1. zinc blende aluminum nitride: LDA calculated E_gap 3.24 eV [measured: band gap 5.34 eV (zinc blende, indirect)]
2. MoGeO4 (space group #119), at a pressure of 6 GPa: AM05 (remark: without LO-TO splitting) highest Γ-point phonon frequency 740 1/cm
3. MnZn (space group #221): r²SCAN (remark: doubtful) average volume per atom 14.3 Å³/atom [measured: volume 14.47 Å³/atom (diffraction)]
4. Sb2STe2 (space group #160): r2SCAN+rVV10 average electron effective mass 0.13 m0